When MgBa [#63] is calculated with PBE, the calculated density is 3.10 g/cm³, the E_compound − E_competing phases is 56 meV per atom, the crystal binding energy relative to isolated atoms is 1.70 eV per atom and the total density of states (TDOS) at EF is 0.99 per eV per atom.
When Ni3ReSc2Lu2 [#224] is calculated with r2SCAN, the calculated density is 9.79 g/cm³, the E_compound − E_competing phases is 141 meV per atom, the crystal binding energy relative to isolated atoms is 5.06 eV per atom and the total density of states (TDOS) at EF is 0.56 per eV per atom.
When Mg2AsN3 [#9] is calculated with r2SCAN, the calculated lowest direct bandgap is 2.68 eV.
Experimentally, Cu2ZnGeSe4 (I-42m) has a volume of 21.73 Å³/atom (diffraction). We ran r²SCAN+rVV10 on Cu2ZnGeSe4 [I-4] and found that its volume per atom is 21.5 Å³/atom.
We ran PBE on Re2Ti [#139] and found that its volume per atom is 15.1 Å³/atom.
We ran r2SCAN on PbRa3O5 [#140] (remark: the crystal is unstable) and found that its reaction energy for O2 evolution is 2.34 eV per molecule.
We ran r2SCAN on Mo2MnRu4Sn [P4/mmm] and found that its magnetic moment is 0.64 μB per atom.
When calcium hafnate [#63] is calculated with r2SCAN, the volume per atom is 12.4 Å³/atom.
When BiAgSBr2 [#63] is calculated with r²SCAN+rVV10, the volume per atom is 25.8 Å³/atom.
We ran r²SCAN+rVV10 on tetragonal bismuth oxybromide and found that its calculated band gap of the free-standing monolayer is 2.85 eV.
When TaLi3Se4 [#121] is calculated with HSEsol, the calculated band gap is 3.11 eV.
We ran r²SCAN+rVV10 on Ag5SbS4Cl2 [#38] and found that its formation energy per atom is -0.34 eV per atom.
When Au2PdMn2 [#139] is calculated with r2SCAN, the formation energy per atom is -0.37 eV per atom.
We ran r2SCAN on Ir3PaB2 [#191] and found that its formation energy per atom is -0.72 eV per atom.
When Cu2Pb2CaTl2O8 [#139] is calculated with r2SCAN, the calculated band gap is 0.46 eV.
We ran G0W0 from r²SCAN, before the exciton on RbNa2BP2 [I4/mmm] and found that its calculated G0W0 band gap without excitonic effects is 3.39 eV.
When NaHf2AsS3 [P-1] is calculated with HSE06, the calculated band gap is 1.25 eV.
We ran r2SCAN on PaO2Cl [#194] and found that its ε∞ (r2SCAN) is 5.32.
When NaCo2OsO6 [Fdd2] is calculated with r²SCAN+U, the highest magnetic moment on any atom is 2.57 μB, the Js is 0.10 T and the ferromagnetic stabilization energy relative to the lowest competing magnetic order is 2 meV per magnetic atom.
When GaNiNb [#216] is calculated with HSE06, the calculated band gap is 0.21 eV.
When MnNiF4 [#65] is calculated with r²SCAN+U, the magnetic moment is 0.50 μB per atom.
When Rh2MnSi2 [#62] is calculated with r2SCAN, the volume per atom is 14.2 Å³/atom.
When Ga2BaTe4 [#66] is calculated with r²SCAN+rVV10, the magnetic moment is 0.00 μB per atom.
When CuK5O2Te [#123] is calculated with r²SCAN+rVV10, the magnetic moment is 0.00 μB per atom.
When Ni3CrB4 [#25] is calculated with r2SCAN, the calculated band gap is 0.00 eV.
When KHf3O5N [Pmc21] is calculated with PBE, the magnetic moment is 0.00 μB per atom.
When LiAlO2 [P4/nmm] is calculated with r2SCAN, the shear modulus G is 103 GPa and the Young's modulus of elasticity is 251 GPa.
Experiment gives GeTe (R3m) a formation enthalpy of -32.64 kJ/mol (298 K). When germanium telluride [#186] is calculated with r²SCAN+D4, the formation energy per atom is -0.01 eV per atom.
We ran r²SCAN+U on Ni4Li3O8 [#12] and found that its formation energy per atom is -1.36 eV per atom.
We ran r²SCAN+U on Ca2BiCrO6 [Cmc21] (remark: the magnetic order is undecided) and found that its highest magnetic moment on any atom is 0.80 μB, its Js is 0.08 T and its ferromagnetic stabilization energy relative to the lowest competing magnetic order is 0.0 meV per magnetic atom.
When Al3Fe4Mn [#123] is calculated with PBEsol, the volume per atom is 11.1 Å³/atom.
We ran r²SCAN+rVV10 on Ag3RbSe2 [#12] and found that its calculated density is 6.44 g/cm³, its E_compound − E_competing phases is -12 meV per atom and its crystal binding energy relative to isolated atoms is 3.13 eV per atom.